Calculated properties

## α-YSF (space group P4/nmm)
vdW-DF-cx results
atomic volume: 15.9 Å³ per atom
observed: YSF (P63/mmc): volume = 19.88 Å³/atom (diffraction)

## cubic Ti₆Al₂N (space group Fm3̄m, #225)
MACE-MPA-0 (machine-learned potential) results
atomic volume: 15.2 Å³ per atom